Computed values

According to r2SCAN+D4, C₆H₄N₂O [P2₁/c] (at 2 GPa) has an effective mass of electrons of 3.35 mₑ.
According to HSE, Ca2CrSbO6 [C2/m] has a largest on-site spin moment of 2.837 μB. Experimentally, Ca2CrSbO6 (P21/c) has an ordered moment of 2.564 μB (for Cr, 2 K, neutron powder diffraction).
According to GGA-PBEsol, Ge₂Mg₂S₃Se [R-3m] has a calculated lowest direct band-gap energy E_dir of 0.742 eV.
At the r²SCAN level, O₉Pb₃TaTi₂ [P-3m1] (on the lattice of Ba3TaTi2O9) shows an avg. NN distance rNN of 2.160 angstrom and a ⟨dNN⟩ (Pb site, 12-fold coordination) of 2.859 angstrom.
According to r²SCAN, AsCMo₃ [Cmcm] (+0.5% biaxial strain in the (001) plane) has a longest Mo bond length in the first coordination shell of 2.130 angstrom and an out-of-plane strain normal to (001) of -0.397 %.
At the GGA-PBEsol level, AlCuScSn [Pmmm] shows an atomic volume of 17 Å³/atom.
According to PET-OMat-S (machine-learned potential), silver antimony sulfide [I4₁/amd] has a formation energy of -0.1 eV per atom. Experimentally, AgSbS2 (phase not stated) has a formation enthalpy of -103 kJ/mol (298 K, EMF).
At the DFT-LDA level, Ag₂AuPdSn₆ [P2] (+1.6% uniaxial strain along [100]) shows a DOS near EF (about ±0.2 eV) of 0.409 states/eV per atom.
At the SCAN+rVV10 level, Ag₂AuIn [P4/mmm] shows a calculated energy band gap of 0.0 eV.
According to GGA-PBEsol, Fe₈NiPt₃ [P2/m] has an atomic volume of 12 Å³/atom.
At the AM05 level, Pd [Fm-3m] (-0.75% biaxial strain in the (111) plane) shows an atomic volume of 14 Å³/atom. When unstrained Pd (Fm-3m) is measured, the volume is 14.71 Å³/atom (diffraction).
At the AM05 level, KBrF6 [R-3m] shows a formation energy of -1.6 eV per atom.
According to HSE, C₄Ge₂Sn₃Ti₃ [P3m1] (at 1 GPa) has a DOS near EF (about ±0.4 eV) of 0.332 states/eV per atom.
At the HSE level, lead(II) oxide [F-43m] shows a calculated lowest direct band-gap energy E_dir of 1.233 eV. As measured, PbO (P4/nmm) has a smallest direct gap of 2.84 eV (300 K, optical absorption).
According to PBEsol+DMFT, AuCrFe₂N [P4/mmm] has a max. long-lived d moment (PM state) of 2.060 μB, a max. instantaneous d moment of 2.808 μB and an effective mass enhancement of 4.262.
According to GGA-PBEsol, Au₃In₂Pd₃ [Pmmm] (-0.5% uniaxial strain along [001]) has a strain energy of 0.099 meV/atom and a stress along the uniaxial loading direction (positive for tension) of -0.337 GPa.
According to GGA-PBEsol, Cd₄MgS₈Zn₃ [P3m1] (-0.8% uniaxial strain along [0001]) has a hole eff. mass (directional harmonic avg.) of 0.463 mₑ, a strain energy of 0.431 meV/atom and a stress along the uniaxial loading direction (positive for tension) of -0.679 GPa.
At the SevenNet-l3i5 (machine-learned potential) level, strontium sulfide [Pm-3m] (at 1.5 GPa) shows an atomic volume of 24 Å³/atom. In the lab, SrS (Fm-3m) at ambient pressure shows a volume of 27.26 Å³/atom (diffraction).
At the WC level, Ba₄O₁₁Zr₄ [Amm2] (remark: doubtful: it includes the strain energy of another functional's geometry) shows a formation energy of -3.3 eV per atom.
According to GGA-PBEsol, TaV₄W₄ [I4/mmm] (remark: without LO-TO splitting) has a top zone-centre optical mode of 281 1/cm.
According to GGA-PBEsol, Pd₃Pt₂RuSi₃ [Amm2] (remark: without LO-TO splitting) has a top zone-centre optical mode of 396 1/cm.
At the GGA-PBEsol level, In₂NOSc₆ [P4/mmm] shows a bulk modulus B0 of 111 GPa.
According to r²SCAN, karrooite (magnesium dititanate) (+1.6% biaxial strain in the (010) plane) has a longest O bond length in the first coordination shell of 2.212 angstrom and an out-of-plane strain normal to (010) of -1.321 %.
According to GGA-PBEsol, Al₂CCe₂Ru₂ [C2/m] has an atomic volume of 18 Å³/atom.